First-principles data

Within PBEsol, CsIO₆Pt (P312) is found to have a cell volume per atom of 18 Å³ per atom.

pyrite-type lead(IV) oxide was studied in PET-OMAD-S (machine-learned potential), where its cell volume per atom equals 13 Å³ per atom. Experiment gives PbO2 (P42/mnm) a volume of 13.88 Å³/atom (diffraction).

S₂Se₄Zr₃ (P-3m1) ((0001)-plane biaxial strain: -2%) was studied in r2SCAN+rVV10, where its cell volume per atom equals 24 Å³ per atom.

Within r2SCAN, Hf2PdH2 (I4/mmm) is found to have a cell volume per atom of 12 Å³ per atom.